Simulation summary

cesium tantalum vanadium nitride (Cs₄TaV₃N₈) (space group P4̄m2), using the Cs₄TaNb₃N₈ cell parameters by HSE06 → calculated smallest direct gap 1.293 eV
C₂₂H₁₅I₂O₆P (space group P1) by r2SCAN+D3(BJ) → calculated smallest direct gap 2.945 eV
GaIn₃TeS₃ (space group Pm), +1% equibiaxial strain in (001) by PBEsol → calculated smallest direct gap 1.178 eV
Rb₂TeCl₄Br₂ (space group I4/mmm), under uniaxial strain of -0.8% in the [110] direction by HSE06 → calculated smallest direct gap 3.327 eV, hole mass (harmonic mean over directions) 1.410 m_e
1T-HfS2 (space group P-3m1), +1% uniaxial strain along [0001] by HSE12 → calculated smallest direct gap 3.173 eV, hole mass (harmonic mean over directions) 0.364 m_e
cadmium mercury sulfide (CdHgS₂) (space group Pna2₁), +0.75% equibiaxial strain in (001) by DD-r2SCANH+SOC → calculated smallest direct gap 1.518 eV
iron aluminum oxide (FeAlO₄) (space group I4₁md) by HSE06 (remark: doubtful) → calculated smallest direct gap 1.184 eV
Ag₂SbGaTe₄ (space group C2) by r2SCAN0 → calculated smallest direct gap 1.962 eV
Ca4Mg4Si3Ge (space group I4mm) by r2SCAN0 → calculated smallest direct gap 1.256 eV
scandium gallium aluminum nitride (Sc₂GaAlN₄) (space group I4̄), under uniaxial strain of +1.5% in the [110] direction by PBEsol → calculated smallest direct gap 2.865 eV
LiHF2 (space group R-3m) by LDA → calculated smallest direct gap 8.379 eV
indium sulfide (In₆S₇) (space group P2₁/m), under uniaxial strain of +1.6% in the [010] direction by r2SCAN → calculated smallest direct gap 0.461 eV [experimental value: unstrained In6S7 (P21/m): band gap = 0.64 eV (single crystal, electrical conductivity and Hall coefficient against temperature)]